First-principles data

10H-SiC [No. 156], uniaxial strain ∥ [1-100]: +1.2% | PET-MAD-S 1.6 (machine-learned potential) | average volume per atom 10.4 Å³ per atom; vs measured: unstrained SiC (P3m1): volume 10.34 Å³/atom (diffraction)
VAs2 [P6222] | DFT (PBEsol) | average volume per atom 15.1 Å³ per atom
Bi2Ag3SbS6 [No. 164] | DFT (PBE) | average volume per atom 22.2 Å³ per atom
TaMo3S8 [P-6m2], +3% biaxial strain in the (0001) plane | GFN1-xTB (tight binding) (remark: doubtful: it relaxed to a cell whose proportions differ from the given one's by over 8%) | average volume per atom 18.6 Å³ per atom
Pd6GeBi [No. 166], +1.5% equibiaxial strain in (0001) | MACE-MPA-0 (machine-learned potential) | average volume per atom 17.0 Å³ per atom
rutile GeO2 [No. 136], at p = 6 GPa | rigid-ion Morse (force field) | average volume per atom 9.2 Å³ per atom; vs measured: GeO2 (P42/mnm) at ambient pressure: volume 9.21 Å³/atom (diffraction)
ordered GeS0.4Se0.6 [No. 12], at p = 1 GPa | DFT (PBE) | average volume per atom 21.4 Å³ per atom
KLaSn2O6 [P4/mmm], +0.8% biaxial strain in the (100) plane | MACE-MPA-0 (machine-learned potential) | average volume per atom 14.0 Å³ per atom
Nb2O5 [I4/mmm] | PET-OMAD-S (machine-learned potential) | average volume per atom 18.8 Å³ per atom; vs measured: Nb2O5 (C2/c): volume 11.91 Å³/atom (diffraction)
hexagonal diamond Sn [No. 194] | MACE-MPA-0 (machine-learned potential) | average volume per atom 35.6 Å³ per atom; vs measured: Sn (I41/amd): volume 27.06 Å³/atom (298 K, diffraction)
Ga3Sc2YN6 [No. 156], at p = 9 GPa | DFT (PBEsol) | average volume per atom 10.4 Å³ per atom
A15 AlNb3 [No. 223], uniaxial strain ∥ [110]: +1% | r2SCAN meta-GGA (remark: doubtful: the cells may differ in a second way, such as a distortion that only some of them made, so their differences needn't come from the stated change) | average volume per atom 17.4 Å³ per atom
PtS2 [P-3m1] | GFN1-xTB (tight binding) | average volume per atom 16.1 Å³ per atom; vs measured: volume 18.26 Å³/atom (diffraction)
ordered PbHf0.5Zr0.5O3 [No. 123] | DFT (PBEsol) | average volume per atom 14.0 Å³ per atom
BaIr2B2 [I4/mmm] | PET-OMat-S (machine-learned potential) | average volume per atom 18.3 Å³ per atom
SnSi5 [No. 44], -3% equibiaxial strain in (001) | PET-OMAD-S (machine-learned potential) | average volume per atom 21.3 Å³ per atom